WC-type ruthenium monoboride (-0.8% uniaxial strain along [11-20]) was studied in HSE06 hybrid DFT, where its density of states within about 0.2 eV of the Fermi level equals 0.187 states/eV per atom and its mean Fermi velocity equals 9.568 10⁵ m/s.
magnesium monosulfide (#156) was studied in r2SCAN meta-GGA, where its lowest optical phonon at the zone centre (negative if imaginary) equals 21.73 cm⁻¹, its mean electronic relative permittivity equals 3.760, its long-wavelength refractive index (mean over directions) equals 1.939 and its birefringence (extraordinary less ordinary index) equals 0.006. As measured, MgS (Fm-3m) has a refractive index of 2.268 (at 589 nm, 298 K). As measured, MgS (rock salt, Fm-3m) has an electronic permittivity of 5.1.
Ca2RuSbO6 (#12) was studied in HSE06 hybrid DFT, where its calculated band gap equals 1.7 eV.
ordered In0.5Ga0.5P0.5As0.5 (#8) was studied in DFT (PBEsol) (remark: doubtful: the gap is so narrow that the bands may be crossed or inverted), where its calculated band gap equals 0.1 eV.
Within DFT (PBEsol), MnRh2WO8 (Cmmm) is found to have a net moment of 0.2 μB per atom.
Within WC, In2SSe2 (#71) is found to have a density of states within about 0.2 eV of the Fermi level of 0.265 states/eV per atom.
Within PET-OMat-S (machine-learned potential), Y2Cu2O5 (#84) is found to have a bulk modulus of 142 GPa.
Within DFT-LDA, calcium fluosilicate (#148) (+1% uniaxial strain along [0001]) is found to have a calculated smallest direct gap of 7.240 eV.
Within PBEsol+SOC, SrAu5 (#191) (remark: doubtful) is found to have a density of states within about 0.2 eV of the Fermi level of 0.382 states/eV per atom.
Ni8CuRhAl10 (#139) was studied in BEEF-vdW, where its density of states within about 0.4 eV of the Fermi level equals 0.419 states/eV per atom.
Within PET-OMat-S (machine-learned potential), Ti4WC2N3 (R3m) (remark: without LO-TO splitting) is found to have a top optical phonon of 680 cm⁻¹.
mercury dibromide (#36) (at 4.5 GPa) was studied in GW (G₀W₀@PBE), where its calculated smallest direct gap equals 2.427 eV. In the lab, HgBr2 (Cmc21) at ambient pressure shows an optical gap of 3.6 eV (from a Tauc plot, at an unstated temperature, by diffuse reflectance).
ordered Ti1.5Hf1.5V (#71) (at 12 GPa) was studied in r2SCAN meta-GGA, where its lattice constant a equals 3.218 Å, its lattice constant b equals 4.478 Å, its lattice constant c equals 18.28 Å, its density equals 9.845 g/cm³, its mean distance to the nearest neighbour equals 2.642 Å and its shortest distance from Ti to its first shell of neighbours equals 2.559 Å.
Fr2AsOF5 (#107) was studied in B3LYP, where its calculated band gap equals 5.3 eV.
Within SCAN, Ir3Pt2Al5 (#123) (+2% biaxial strain in the (001) plane, other dimensions held) is found to have a density of states within about 0.2 eV of the Fermi level of 0.243 states/eV per atom.
Ti2Pd7 (#12) was studied in r2SCAN meta-GGA, where its density of states within about 0.2 eV of the Fermi level equals 0.653 states/eV per atom.